First-principles data

PdNiGe₂ (P2₁/m) (+3% biaxial strain in the (001) plane, other dimensions held) was studied in PBEsol, where its average DOS within approximately ±0.2 eV of the Fermi level equals 0.322 states/eV per atom.
sodium bisulfide (P2₁/m) was studied in PET-OMAD-S+D3(BJ) (machine-learned potential), where its enthalpy of formation equals -0.80 eV atom⁻¹. As measured, NaSH (R-3m) has a formation enthalpy of -237.23 kJ/mol (298 K).
GaB₃N₃As (Pmm2) was studied in r²SCAN+D3(BJ), where its atomic volume equals 12.2 A^3/atom.
Within SevenNet-l3i5 (machine-learned potential), Sr4Bi2O (I4/mmm) is found to have a lowest ω_opt(Γ) (< 0 if imaginary) of -115.4 1/cm.
Within PBE, YSc₂In₂N₅ (Immm) (+1% biaxial strain in the (100) plane) (remark: doubtful) is found to have a m_e* of 0.41 mₑ.
Sc₄YAlN₆ (C2) was studied in r²SCAN (remark: doubtful), where its m_e* equals 0.29 mₑ.
Within PBE, Ta₃W₂Cr₃N₄ (P4mm) (at 2 GPa) is found to have a lattice constant a of 3.020 Å, a unit-cell edge length c of 14.96 Å, a theoretical density of 13.66 g/cc, an average nearest-neighbor distance of 2.106 Å, a minimum distance from N to its nearest neighbors of 1.996 Å and a longest N bond length in the first coordination shell of 2.302 Å.
Within PBEsol, ordered In₀.₅Ga₀.₅AlO₃ (R3) is found to have an enthalpy of formation of -2.43 eV atom⁻¹.
Within SevenNet-0 (machine-learned potential), ZrN (P63/mmc) (+1% uniaxial strain along [0001], other dimensions held) (remark: without LO-TO splitting) is found to have a highest phonon wavenumber at q = 0 (without LO–TO splitting) of 366 1/cm.
In₂GaP₂Sb (I4mm) was studied in PW91 (remark: doubtful: it includes the strain energy of another functional's geometry), where its enthalpy of formation equals 0.10 eV atom⁻¹.
Within r²SCAN+D3(BJ), barium nitridoborate (P2₁2₁2₁) (+2.4% biaxial strain in the (001) plane) is found to have a m_e* of 1.70 mₑ.
Within PBEsol, WTi2 (I4/mmm) (+1.5% biaxial strain in the (001) plane, other dimensions held) is found to have an average nearest-neighbor distance of 2.711 Å, a minimum distance from W to its nearest neighbors of 2.711 Å and a longest W bond length in the first coordination shell of 2.711 Å.
Within HSE06@PBE, ordered Hf₀.₅Zr₀.₅GeO₄ (I-4) is found to have a theoretical VBM–CBM gap of 6.10 eV.
ZrSnSSe₃ (P3m1) (+1.2% biaxial strain in the (0001) plane) was studied in r²SCAN+D3(BJ), where its m_e* equals 0.45 mₑ.
Within LDA, fluorite-type Al₂Cu (-2% biaxial strain in the (001) plane) is found to have an average DOS within approximately ±0.2 eV of the Fermi level of 0.275 states/eV per atom, a Fermi velocity averaged over the Fermi surface of 11.22 10⁵ m/s, a strain energy of 6.877 meV atom⁻¹ and a ⟨σ_∥⟩ (tension positive) of -3.929 GPa.
BaSrNiSbO6 (F-43m) was studied in MACE-MPA-0 (machine-learned potential) (remark: without LO-TO splitting), where its highest phonon wavenumber at q = 0 (without LO–TO splitting) equals 661 1/cm.
Within r²SCAN, LuHf2TaO8 (I-4) is found to have an enthalpy of formation of -3.68 eV atom⁻¹.
Within vdW-DF-C09, Mo₂Fe (Fmmm) (+3% uniaxial strain along [001], other dimensions held) is found to have an average DOS within approximately ±0.2 eV of the Fermi level of 0.699 states/eV per atom, a Fermi velocity averaged over the Fermi surface of 5.199 10⁵ m/s, a spin polarization around the Fermi energy of 9.41 % and a largest atomic spin magnetic moment of 2.313 μB.
NaIO₂F₂ (Cmcm) (+2.4% biaxial strain in the (010) plane) was studied in PBEsol, where its atomic volume equals 16.2 A^3/atom. As measured, unstrained NaIO2F2 (Cmcm) has a volume of 15.43 Å³/atom (293 K, diffraction).
NbVO4 (I41md) was studied in r²SCAN, where its magnetic moment equals 0.33 μ_B/atom.
cadmium silicon arsenide (R3m) (+2.4% biaxial strain in the (0001) plane) was studied in PBEsol, where its ε_zz (z normal to the (0001) plane) equals -1.678 %.
Zr₂SnPtS₈ (C2/m) (C2/m order with 33% unlike pairs) was studied in PBE, where its enthalpy of formation equals -0.92 eV atom⁻¹.
Within PBE, ordered In₀.₅GaAl₀.₅O₃ (Cm) is found to have a m_e* of 0.25 mₑ.
Within AM05, Pb2RuTaO6 (Pmm2) is found to have an average DOS within approximately ±0.2 eV of the Fermi level of 0.338 states/eV per atom, a spin polarization around the Fermi energy of -29.28 % and a largest atomic spin magnetic moment of 0.650 μB.
Within PBEsol, GaAl₅Sb₃As₃ (Pm) is found to have a theoretical minimum direct band gap of 0.505 eV.
O3-type NaCrS2 (R-3m) (-2% biaxial strain in the (0001) plane) was studied in B3LYP, where its magnetic moment equals 0.75 μ_B/atom.
Within MACE-MPA-0 (machine-learned potential), BaSrRu2O6 (Imm2) (+0.8% biaxial strain in the (001) plane) is found to have a strain energy of 1.207 meV atom⁻¹ and a ⟨σ_∥⟩ (tension positive) of 1.841 GPa.
Within rev-vdW-DF2, ordered PdGe₀.₅Si₀.₅ (P2₁) (+1.6% biaxial strain in the (001) plane) is found to have a theoretical VBM–CBM gap of 0.00 eV.
Within WC, FePtPdNi (Pmmm) (at 4 GPa) is found to have an average DOS within approximately ±0.2 eV of the Fermi level of 0.791 states/eV per atom, a Fermi velocity averaged over the Fermi surface of 3.155 10⁵ m/s, a spin polarization around the Fermi energy of -55.59 % and a largest atomic spin magnetic moment of 3.155 μB.
Within SCAN, FeCoZnSi (F-43m) is found to have an atomic volume of 11.7 A^3/atom.
2H-tungsten telluride was studied in LDA, where its atomic volume equals 24.2 A^3/atom.
Within GW (G0W0 from PBE), ordered Ge₀.₅Si₀.₅O₂ (Cmmm) is found to have a theoretical VBM–CBM gap of 5.55 eV.